Computed values

| Formula | Space group | Case | Functional | Remark | Result | observed |
|---|---|---|---|---|---|---|
| Pb4Sn3Se7 | R-3m | R-3m order with 29% unlike pairs | r²SCAN | doubtful: it includes the strain energy of another functional's geometry | total energy minus that of the R-3m configuration in which 43% of pairs are unlike -0.743 meV atom⁻¹ | - |
| InGaN2 | Cm | +1% axial strain in the [010] direction | GFN1-xTB (tight binding) | - | mean atomic volume 15.0 Å^3/atom | - |
| AgHgAsTe3 | Cc | - | SevenNet-l3i5 (machine-learned potential) | - | mean atomic volume 33.4 Å^3/atom | - |
| ScTi6V | P-6m2 | - | PBEsol | - | theoretical density 4.715 g/cm³; average nearest-neighbor distance 2.835 angstrom; unit-cell parameter a 5.819 angstrom; unit-cell parameter c 4.601 angstrom; ⟨dNN⟩ (V site, 12-fold coordination) 2.868 angstrom | - |
| HfTaNb2N4 | P2/m | at p = 10 GPa | PBE | - | electronic density of states near the Fermi level (within about 0.2 eV) 0.390 states/eV per atom | - |
| Ta3Nb3Br16 | Cm | +1% biaxial (001) strain at constant perpendicular cell length | PBE+D3(BJ) | - | ΔE vs. the undeformed cell 1.800 meV atom⁻¹; average of the two in-plane principal stresses (tension taken as positive) 1.240 GPa | - |
| rhombohedral boron nitride | - | - | optB86b-vdW | without LO-TO splitting | highest Γ-point phonon frequency 1341 cm-1 | highest zone-centre phonon = 1366 cm⁻¹ (rhombohedral, ABC stacking, powder, Raman spectroscopy) |
| HfZnO3 | R32 | +0.75% uniaxial strain along [0001] | PBEsol | - | average electron effective mass 0.36 m_e | - |